We ran Stillinger-Weber (force field) on trigonal ordered Cd0.75Zn0.25S (P3m1) and found that its V/N is 23.4 A^3/atom.
When Zn2STe (P3m1) (P3m1 order with 25% unlike pairs) is calculated with PBE, the V/N is 24.6 A^3/atom.
We ran PET-MAD-S 1.6 (machine-learned potential) on Lu2F3Cl3 (P-6m2) and found that its V/N is 16.2 A^3/atom.
We ran PBEsol on trigonal LaLuO3 (P3m1) (+0.75% equibiaxial strain in (0001)) and found that its V/N is 14.2 A^3/atom.
When monoclinic K4AgAuBi2 (C2/m) (-1% equibiaxial strain in (100)) is calculated with SevenNet-0 (machine-learned potential), the V/N is 35.6 A^3/atom.
We ran PBE on rhombohedral GeSb2Se2Te2 (R-3m) (under 3 GPa) and found that its V/N is 26.4 A^3/atom.
We ran PBE on monoclinic TiTaPt2Si4 (P2/m) and found that its V/N is 15.3 A^3/atom.
We ran PBEsol on InPbTe2 (P4/mmm) and found that its V/N is 31.4 A^3/atom.
When In4AlP5 (R3m) is calculated with LDA, the V/N is 24.1 A^3/atom.
When Mg2CdPAs (P3m1) is calculated with SevenNet-l3i5 (machine-learned potential), the V/N is 21.3 A^3/atom.
When trigonal TiSnS4 (P3m1) (under uniaxial strain of -1.5% in the [11-20] direction) is calculated with PBE+D3(BJ), the V/N is 20.5 A^3/atom.
We ran r2SCAN+D3(BJ) on zinc-blende GaN (F-43m) (+2.25% uniaxial strain along [111]) and found that its V/N is 11.8 A^3/atom. As measured, unstrained GaN (P63mc) has a volume of 11.52 Å³/atom (diffraction).
When tetragonal Ga2AsBi (P-4m2) (-0.75% equibiaxial strain in (110)) is calculated with SevenNet-0 (machine-learned potential), the V/N is 28.2 A^3/atom.
When orthorhombic TaOS (Pmn2_1) is calculated with PBE, the V/N is 15.8 A^3/atom.
When rhombohedral ScAgO2 (R3m) is calculated with PBE, the V/N is 13.5 A^3/atom.
We ran PBE+D3(BJ) on monoclinic ordered GaP0.2As0.6Sb0.2 (Cm) and found that its V/N is 23.6 A^3/atom.
When alpha-MoSi2 is calculated with PBE, the V/N is 13.6 A^3/atom. In the lab, MoSi2 (I4/mmm) shows a volume of 13.42 Å³/atom (diffraction).
When trigonal CdMn2Te3 (P3m1) is calculated with MACE-MPA-0 (machine-learned potential), the V/N is 26.1 A^3/atom.
When cubic BaFeO3 (Pm-3m) is calculated with r²SCAN, the V/N is 12.2 A^3/atom. When BaFeO3 (R3m) is measured, the volume is 13.08 Å³/atom (293 K, diffraction).
We ran PBE on TiWAl2Ru2 (Imm2) and found that its V/N is 14.9 A^3/atom.
We ran PBE on tetragonal PbCuOF (P4/nmm) and found that its V/N is 14.4 A^3/atom.
We ran PBEsol+D3(BJ) on SnCdSe2 (P4/mmm) and found that its V/N is 23.2 A^3/atom.
When orthorhombic NbSiO4 (Cmmm) (under 3 GPa) is calculated with PBEsol, the V/N is 9.6 A^3/atom.
We ran PBEsol on zinc-blende CdSe (F-43m) and found that its V/N is 28.0 A^3/atom. In the lab, CdSe (P63mc) shows a volume of 28.05 Å³/atom (diffraction).